Crystal & Symmetry & System & expt. & Functional & Remark & Result \\
\hline
ScHf(CN2)2N & #12 & - & - & r2SCAN+rVV10 & - & computed minimum direct band gap 2.93 eV \\
As16O41 & C2 & - & - & DFT-r2SCAN & - & crystallographic density Dx 4.39 g/cm^3; decomposition energy ΔEd (compound minus competing phases) 40 meV/atom; energy of cohesion 3.95 eV/atom \\
bismuth manganese iron oxide (Bi4MnFe3O12) & #9 & - & - & DFT-r2SCAN & - & magnetic moment 0.0 μB/atom \\
magnesium iron germanide (MgFeGe) & #58 & - & - & DFT-r2SCAN & - & volume per atom 16 A^3/atom \\
Mg3Ge2O5(OH)4 & #157 & - & - & HSE06+D3 & - & E_f -2.0 eV/atom \\
Ge7S12F4 & P-4 & - & - & r2SCAN+rVV10 & - & magnetic moment 0.0 μB/atom \\
zirconium niobium manganese silicide (ZrNbMn3Si) & #164 & - & - & DFT-r2SCAN & - & volume per atom 15 A^3/atom \\
V2MoIn & Fm-3m & (210) surface & - & DFT-r2SCAN & - & work function 4.0 eV \\
mercury nickel oxide (Hg2Ni2O7) & #227 & - & - & DFT-r2SCAN & - & E_f -0.5 eV/atom \\
Ba2AsI & R-3m & - & - & DFT-r2SCAN & - & incompressibility 26 GPa \\
sodium calcium ruthenium oxide (NaCa3RuO6) & #167 & start: r²SCAN & - & G0W0 from r2SCAN & - & fundamental gap from single-shot GW on top of r²SCAN 2.62 eV; G0W0/r2SCAN lowest spin-allowed direct bandgap 2.63 eV; exchange splitting of the conduction band minimum from G0W0 on top of r2SCAN 0.00 eV; valence band edge spin splitting (G0W0 on r2SCAN) 0.00 eV \\
CoTaO4 & I41md & - & - & r2SCAN+U & - & volume per atom 11 A^3/atom \\
ScVN2 & P63/mmc & - & - & DFT-r2SCAN & - & magnetic moment 0.0 μB/atom \\
LiMnAs & P4/nmm & - & ordered moment = 3.72 μB (for Mn, at 1.6 K, by neutron diffraction, on a powder) & r2SCAN+rVV10 & - & max. atomic moment 4.03 Bohr magnetons; magnetization 0.00 T; magnitude of the spin polarisation P at the Fermi energy 0.00 %; energetic preference for ferromagnetism over the lowest-lying alternative ordering -272 meV per magnetic atom \\
magnesium tungsten nitride (MgWN2) & #160 & - & - & DFT-HSE06 & - & computed minimum direct band gap 2.54 eV \\
manganese cobalt carbide (Mn4Co4C) & #139 & - & - & DFT-r2SCAN & - & incompressibility 189 GPa \\
Ti2MnFeRuCu & #129 & - & - & DFT-r2SCAN & the magnetic order is undecided & magnetic moment 0.3 μB/atom \\
ScCr2As2 & Cmcm & - & - & r2SCAN+rVV10 & - & magnetic moment 0.0 μB/atom \\
ScGaSb2 & P3m1 & - & - & r2SCAN+rVV10 & - & volume per atom 27 A^3/atom \\
ZrRuP2 & P63/mmc & - & - & r2SCAN+rVV10 & - & magnetic moment 0.0 μB/atom \\
nickel zinc arsenide (Ni2ZnAs2) & #156 & - & - & r2SCAN+rVV10 & - & crystallographic density Dx 7.77 g/cm^3; decomposition energy ΔEd (compound minus competing phases) 162 meV/atom; energy of cohesion 3.65 eV/atom; DOS(EF) 0.50 per eV per atom \\
MnNi3Al2 intermetallic & #123 & - & - & DFT-r2SCAN & - & G 56 GPa; tensile modulus 151 GPa \\
MnCu3Al4 intermetallic & #166 & double counting: fixed, bands: pbesol, kelvin: 600 & - & PBEsol+DMFT at 600 K with a fixed double counting, paramagnetic & - & DMFT gap in the paramagnetic phase 0.0 eV; largest long-lived local moment along one axis in paramagnetic DMFT 3.57 Bohr magnetons; largest DMFT instantaneous on-site magnetic moment (z component) 3.71 Bohr magnetons \\
RbMgScS3 & Cmcm & - & - & DFT-HSE06 & - & computed minimum direct band gap 3.53 eV \\
Rh2Pd3Bi4 & Cmcm & - & - & r2SCAN+rVV10 & - & E_f -0.2 eV/atom \\
lanthanum copper aluminum oxide (La2CuAlO6) & #155 & (10-10) slab & - & r2SCAN+U & - & E_surf 1.5 J m⁻² \\
TiGeO3 & #148 & - & - & r2SCAN+U+rVV10 & - & incompressibility 49 GPa \\
Cu2CdSiS4 & #31 & - & - & DFT-r2SCAN & - & magnetic moment 0.0 μB/atom \\
scandium silver antimonide (ScAg3Sb2) & #99 & - & - & r2SCAN+rVV10 & - & volume per atom 21 A^3/atom \\
YAg3PdO4 & P1 & - & - & DFT-r2SCAN & - & magnetic moment 0.0 μB/atom \\
Au3IrOF4 & P-1 & - & - & r2SCAN+rVV10 & - & crystallographic density Dx 11.12 g/cm^3; decomposition energy ΔEd (compound minus competing phases) 38 meV/atom; energy of cohesion 3.77 eV/atom; DOS(EF) 0.27 per eV per atom \\
barium copper selenide (Ba2Cu2Se3) & #90 & - & - & DFT-r2SCAN & - & computed band gap Eg 0.0 eV \\